Simulation summary

tetragonal LaCo2Ge2 in I4/mmm, No. 139 was studied in HSE12s+SOC, where its density of states within about 0.4 eV of the Fermi energy equals 0.248 states/eV per atom.
orthorhombic Ta5Cu in Cmmm, No. 65 was studied in r²SCAN, where its volumetric mass density equals 15.67 g/cm³, its ⟨dNN⟩ equals 2.779 Å, its cell length a equals 4.480 Å, its b lattice parameter equals 10.23 Å, its length of lattice vector c equals 4.479 Å and its mean bond length between the Cu site and its 8 nearest neighbours equals 2.783 Å.
tetragonal PdCu2In in P4/mmm, No. 123 was studied in PET-OMAD-S (machine-learned potential), where its G_Hill equals 44.75 GPa, its Hill-averaged Young's modulus equals 120.9 GPa, its C11 equals 176.2 GPa, its C12 equals 123.3 GPa, its C13 equals 115.7 GPa and its C33 equals 157.9 GPa.
triclinic Sb2OSeS in P1, No. 1 was studied in PBEsol (remark: doubtful: the cells may differ in a second way, such as a distortion that only some of them made, so their differences needn't come from the stated change), where its atomic volume equals 22.4 Å3/atom.
Within PBEsol, monoclinic RbLiTl2BrCl3 in Pm, No. 6 is found to have an atomic volume of 31.4 Å3/atom.
rhombohedral Ca2Rh3In in R-3m, No. 166 was studied in PBEsol, where its density of states within about 0.2 eV of the Fermi energy equals 0.677 states/eV per atom, its G_Hill equals 46.38 GPa, its Hill-averaged Young's modulus equals 122.5 GPa, its C11 equals 179.1 GPa, its C12 equals 78.41 GPa and its C13 equals 77.39 GPa.
hexagonal SrCaNI in P-6m2, No. 187 was studied in PBEsol, where its wavenumber of the lowest-lying optical phonon at the Brillouin zone centre (negative if imaginary) equals 49.21 cm⁻¹, its average ε∞ equals 5.821, its average κL at 300 K equals 2.781 W/m-K, its lattice contribution to the thermal conductivity normal to the c axis at 300 K equals 3.200 W/m-K, its c-axis κ_lat at 300 K equals 1.945 W/m-K and its isotopically pure lattice thermal conductivity κ_pure at 300 K, averaged over x, y and z equals 2.785 W/m-K.
Within PBEsol, Ti5VC3 in P31m (remark: doubtful: the cell is unstable against strain in DFT) is found to have a C11 of 343.7 GPa, a C12 of 46.64 GPa, a C13 of 55.91 GPa, a C33 of 276.7 GPa and a C44 of -5.03 GPa.
Within r2SCAN+D4, delafossite copper aluminum oxide in R-3m, No. 166 (+1.6% [11-20] uniaxial strain, lateral dimensions fixed) is found to have a ΔE vs. the undeformed cell of 2.458 meV atom⁻¹ and a uniaxial stress (tension positive) of 4.926 GPa.
As measured, unstrained Pb3O4 (P42/mbc) has a volume of 18.20 Å³/atom (293 K, diffraction). orthorhombic red lead in Pbam, No. 55 (biaxial ε∥ = -0.75%, (100) plane) was studied in PET-OMat-S (machine-learned potential), where its atomic volume equals 17.6 Å3/atom.
Within BEEF-vdW, tetragonal Mg2La2Pd in I4/mmm, No. 139 is found to have an atomic volume of 27.7 Å3/atom.
Within PET-OMat-S (machine-learned potential), trigonal HfV2C2N in P3m1, No. 156 is found to have a wavenumber of the lowest-lying optical phonon at the Brillouin zone centre (negative if imaginary) of 114.8 cm⁻¹.
famatinite Cu3SbS4 was studied in LDA, where its density of states within about 0.2 eV of the Fermi energy equals 0.261 states/eV per atom.
Ga3AlAsSb3 in P3m1 (-3% uniaxial strain along [11-20]) was studied in LDA, where its atomic volume equals 26.1 Å3/atom.
Within rMS-RPBEl, In2Ga3As3Bi2 in R3m (remark: doubtful: the cell isn't fully relaxed) is found to have a formation energy of -0.10 eV atom⁻¹.
Within MS0, tetragonal Sc4PtAg3 in P4/mmm, No. 123 is found to have an atomic volume of 19.3 Å3/atom.
chalcopyrite zinc silicon nitride (biaxial ε∥ = +2.4%, (001) plane) was studied in r²SCAN, where its out-of-plane strain normal to (001) equals -2.719 %.
Within TASK, tetragonal MgCdTe2 in P-4m2, No. 115 (external pressure of 1.5 GPa) is found to have a theoretical Eg^dir of 3.021 eV.
trigonal LuAl2Si2 in P-3m1, No. 164 (biaxial ε∥ = +0.8%, (0001) plane) was studied in HSE06 (remark: without LO-TO splitting), where its ω_max(Γ) equals 382 cm⁻¹.
Experiment gives AgBr0.75I0.25 (alloy, Fm-3m) a band gap of 2.45 eV (4.2 K, analysis of the indirect optical absorption edge). Within B1WC, Ag4Br3I in I-42m is found to have a theoretical bandgap energy of 2.25 eV.
Within PBEsol, orthorhombic TiMoPtNi in Pmmm, No. 47 (using the VMoPtNi cell parameters) is found to have a density of states within about 0.2 eV of the Fermi energy of 0.729 states/eV per atom, a ⟨vF⟩ of 4.096 10⁵ m/s, a largest local spin magnetic moment μ_spin of 0.000 μB, a polarization-averaged intraband plasma energy of 5.647 eV and a ρ0λ averaged over transport directions of 8.055 10⁻¹⁶ Ω m².
Within optB88-vdW, tetragonal lead diselenide in I4/mcm, No. 140 (uniaxial [100] strain of -0.75%) (remark: without LO-TO splitting) is found to have an ω_max(Γ) of 246 cm⁻¹.
Within r2SCAN+rVV10, Zr2CO in R-3m (at 4 GPa) is found to have a ρ0λ within the basal plane of 9.106 10⁻¹⁶ Ω m² and an out-of-plane (c-axis) ρλ product of 26.84 10⁻¹⁶ Ω m².
trigonal InAl3SbAs3 in P3m1, No. 156 (biaxial ε∥ = -1.5%, (10-10) plane) was studied in r2SCAN+SOC, where its ΔE vs. the undeformed cell equals 4.978 meV atom⁻¹ and its avg. in-plane stress (+ = tension) equals -2.090 GPa.
trigonal Hf2SnS2Se4 in P3m1, No. 156 (biaxial ε∥ = -3%, (0001) plane) was studied in PET-OMAD-S+D3(BJ) (machine-learned potential) (remark: without LO-TO splitting), where its ω_max(Γ) equals 346 cm⁻¹.
tetragonal SrMg2H6 in P4/mmm, No. 123 (external pressure of 4 GPa) was studied in optB86b-vdW, where its wavenumber of the lowest-lying optical phonon at the Brillouin zone centre (negative if imaginary) equals 170.7 cm⁻¹.
Within r²SCAN, hexagonal LiO in P63/mmc (-1.5% uniaxial strain along [11-20], other dimensions held) is found to have a ΔE vs. the undeformed cell of 1.443 meV atom⁻¹ and a uniaxial stress (tension positive) of -2.878 GPa.
Within HSEsol, rhombohedral Cd3ZnSe4 in R3m, No. 160 (external pressure of 4 GPa) is found to have a theoretical Eg^dir of 1.640 eV.
Within HSE06, tetragonal Ba2CuAuO4 in P4/mmm, No. 123 is found to have a Debye temperature from elastic constants of 254.4 K.
Within SCAN, rhombohedral zinc silicon arsenide in R3m, No. 160 (external pressure of 4.5 GPa) is found to have a density of states within about 0.2 eV of the Fermi energy of 0.110 states/eV per atom.
rhombohedral NaCaSeCl in R3m, No. 160 was studied in r²SCAN, where its average κL at 300 K equals 1.673 W/m-K, its lattice contribution to the thermal conductivity normal to the c axis at 300 K equals 1.976 W/m-K, its c-axis κ_lat at 300 K equals 1.067 W/m-K and its isotopically pure lattice thermal conductivity κ_pure at 300 K, averaged over x, y and z equals 1.686 W/m-K.
Within PBEsol, cubic NiAgGaAl in F-43m, No. 216 is found to have an atomic volume of 13.8 Å3/atom.